DFT results

At the DFT (PBEsol) level, Ir₃Cu₃Al₂ (space group R3̄m, no. 166) (remark: doubtful: it includes the strain energy of another functional's geometry) shows a formation energy of -0.11 eV atom⁻¹.
According to DFT (PBEsol), fluorite HfO₂ has a calculated lowest direct bandgap of 3.747 eV. Measurements on HfO2 (phase not stated) find a smallest direct gap of 5.9 eV.
According to DFT (PBE), a free-standing 2D crystal of Sn₂Si₂S₄TeSe₃ (remark: doubtful) has an electron work function of 5.17 eV.
At the DFT (PBE) level, HfSiO₄ (space group P3̄m1, no. 164) (at 1 GPa) shows a ΔV/V0 of -1.033 %.
According to PET-OMAD-S+D3(BJ) (machine-learned potential), Cs₂SnI₆ (space group Fm3̄m, no. 225) (-1% uniaxial strain along [001]) has a volume per atom of 39.0 Å³/atom. Experimentally, unstrained Cs2SnI6 (Fm-3m) has a volume of 43.67 Å³/atom (293 K, diffraction).
According to PET-MAD-S 1.6 (machine-learned potential), AgInSTe (space group I2₁2₁2₁, no. 24) (-2.25% uniaxial strain along [010]) has a strain energy of 1.101 meV per atom and a stress along the uniaxial loading direction (positive for tension) of -0.510 GPa.
At the DFT (PBEsol) level, BaB₂S₄ (space group Cc, no. 9) (-1.2% biaxial strain in the (100) plane) shows a volume per atom of 20.5 Å³/atom. When unstrained BaB2S4 (Cc) is measured, the volume is 20.99 Å³/atom (diffraction).
According to DFT (PBEsol), BaCaZr2O6 (space group Amm2) has a formation energy of -3.33 eV atom⁻¹.
At the r2SCAN+D3(BJ) level, Sc₂InN₃ (space group P3̄m1, no. 164) (-1% uniaxial strain along [0001]) (remark: doubtful) shows a directional harmonic mean hole mass ⟨1/mh*⟩⁻¹ of 0.414 mₑ.
At the DFT (PBE) level, HfFe5Sn2Ge2 (space group Cm) (+2% biaxial strain in the (100) plane) shows a density of states N(E) averaged over approximately EF ± 0.2 eV of 0.714 states/eV per atom, a spin polarization P close to the Fermi level of -29.15 %, a largest on-site spin moment of 2.489 μ_B, a strain energy of 8.682 meV per atom and an avg. in-plane stress (+ = tension) of 3.995 GPa.
According to r2SCAN meta-GGA, GaSb₃SeTe₅ (space group Imm2, no. 44) (+2% uniaxial strain along [010]) has a density of states N(E) averaged over approximately EF ± 0.2 eV of 0.445 states/eV per atom.
At the DFT-LDA level, MnFeNi₆ (space group P4/mmm, no. 123) shows a volume per atom of 10.3 Å³/atom.
According to r2SCAN meta-GGA, Ni₃O₄ spinel (+2% biaxial strain in the (001) plane) has a volume per atom of 9.4 Å³/atom.
At the DFT (PBEsol) level, InGa₂As₂Sb (space group I4̄m2, no. 119) (+3.6% shear strain between [110] and [001]) (remark: without LO-TO splitting) shows a top zone-centre optical mode of 238 1/cm.
According to DFT (PBE), cubic Ba₂BiTaO₆ (+0.8% biaxial strain in the (001) plane) has a strain energy of 1.537 meV per atom and an avg. in-plane stress (+ = tension) of 2.143 GPa.
According to r2SCAN meta-GGA, InSbNi₂O₆ (space group R3, no. 146) (+1% biaxial strain in the (0001) plane) has a calculated band gap of 1.07 eV.
According to DFT (PBEsol), PtRh₂Ni₃Al₆ (space group Pmm2, no. 25) (+1.5% biaxial strain in the (100) plane) has a volume per atom of 12.9 Å³/atom.
At the DFT-LDA level, ScMnSe3 (space group C2/m) shows a net spin moment of 0.00 μB/atom.
At the PBE+D3(BJ) level, SiIn (space group Fm3̄m, no. 225) shows a density of states N(E) averaged over approximately EF ± 0.2 eV of 0.476 states/eV per atom and an average electron speed at the Fermi level of 12.40 10⁵ m/s.
According to r2SCAN meta-GGA, AgI (space group F4̄3m, no. 216) has a calculated lowest direct bandgap of 1.791 eV. In experiments on it, the band gap is 2.8 eV (zincblende).
According to PET-MAD-S 1.6 (machine-learned potential), Hg₂AsI (space group P3m1, no. 156) (remark: without LO-TO splitting) has a top zone-centre optical mode of 199 1/cm.
According to r2SCAN meta-GGA, Al₂AsP (space group P3m1, no. 156) has a K0 of 83 GPa.
At the r2SCAN meta-GGA level, Na2NiO2 (space group Immm) (+1% uniaxial strain along [100]) shows a strain energy of 0.928 meV per atom and a stress along the uniaxial loading direction (positive for tension) of 2.439 GPa.
At the DFT (PBEsol) level, EuGaO₃ (space group C2/m, no. 12) (+1.6% uniaxial strain along [100]) shows a calculated band gap of 0.00 eV.
At the DFT (PBE) level, Mn2AlB2 MAB phase (space group Cmmm) (remark: doubtful) shows a density of states N(E) averaged over approximately EF ± 0.2 eV of 0.507 states/eV per atom.
According to r2SCAN meta-GGA, Zn₄SnSiO₈ (space group I4̄, no. 82) (on the lattice of Zn4GeSiO8) has a calculated band gap of 2.56 eV.
According to DFT (PBE), Ni₂MnFe (space group P4/mmm, no. 123) has a formation energy of -0.02 eV atom⁻¹.
According to PBE+D3(BJ), MoSeTe (space group R3m, no. 160) (+2.25% shear strain between [1-100] and [11-20]) has a mean nearest-neighbour distance of 2.590 Å, a shortest Te nearest-neighbour distance of 2.702 Å and a longest Te bond length in the first coordination shell of 2.718 Å.
According to SevenNet-0 (machine-learned potential), La2PbZrO6 (space group R-3) has a G_VRH of 39.68 GPa, a VRH Young's modulus of 103.7 GPa, a stiffness matrix element C11 of 183.0 GPa, a stiffness matrix element C12 of 101.2 GPa, a stiffness matrix element C13 of 40.59 GPa and a stiffness matrix element C33 of 118.3 GPa.
According to r2SCAN+D3(BJ), SnBr₄ (space group P2₁/c, no. 14) (+0.75% shear strain between [010] and [001]) has a calculated band gap of 2.98 eV.
According to DFT-LDA, Cu₂Co₂AsSb (space group P4mm, no. 99) (+1.5% uniaxial strain along [110]) has a net spin moment of 0.07 μB/atom.
At the HSEsol level, InS (space group R3m, no. 160) shows a calculated lowest direct bandgap of 1.357 eV. In the lab, InS (orthorhombic, Pnnm) shows a smallest direct gap of 2.58 eV (single crystal, 10 K, optical absorption).